First-principles data

HISS run on F4O2Rb2Te, film with its surfaces parallel to the (110) planes, ~10 Å thick ({10-10} of the parent hexagonal lattice), outermost Rb replaced by K finished: IP = 8.3 eV
PBEsol run on As4Ga5P(100) surface [I-4m2, #119], d_slab = 4.0 Å finished: IP = 5.2 eV
mTASK run on Al5AsPSb3(11-20) surface [R3m, #160], d_slab = 4.2 Å finished: IP = 5.7 eV
SOGGA run on Br6Cd2Sn [C2/m, #12], 2D sheet, 1L finished: IP = 6.3 eV
BEEF-vdW run on Bi2F8Ni, point defect v_F (q = 0) (next to 2 Ni) in a sheet, supercell of 33 atoms (remark: doubtful) finished: IP = 5.7 eV
PBEsol run on Al3In2P5(11-20) surface [R3m, #160], d_slab = 4.0 Å finished: IP = 5.8 eV
AM05 run on BaScCuSe3 [P21/m], (010) surface, 8.0 Å film finished: IP = 4.6 eV
PBEsol+SOC run on hexalithium uranate (Li6UO6) [R-3m, #166], (10-11) facet, d_slab = 15.5 Å finished: IP = 4.4 eV
HSEsol run on 3R-WS2 [R3m], sheet, 2 layers (remark: doubtful) finished: IP = 5.8 eV [experiment: WS2 (R3m): ionisation energy = 5.74 eV (film, 1 layer)]
r²SCAN+rVV10 run on PbO [P212121], (010) surface, 8.2 Å film finished: IP = 4.6 eV
rSCAN run on Pb3SeTe2 [Pmmn], (010) surface, 12.7 Å film finished: IP = 4.7 eV
LAK run on GeSi(010) surface [P2_1/m, #11], d_slab = 3.9 Å, hydrogen termination finished: IP = 5.2 eV
HISS run on BaO3Pd(10-10) surface [P6_3mc, #186], d_slab = 14.7 Å finished: IP = 5.7 eV
HISS+SOC run on B2PbSe4(100) surface [I422, #97], d_slab = 11.1 Å finished: IP = 6.3 eV
rev-vdW-DF2 run on CoH6LiNa2(11-20) surface [P-3m1, #164], d_slab = 10.0 Å finished: IP = 4.3 eV
MS-B86bl run on Al3As2InSb2(11-20) surface [P3m1, #156], d_slab = 8.5 Å finished: IP = 4.9 eV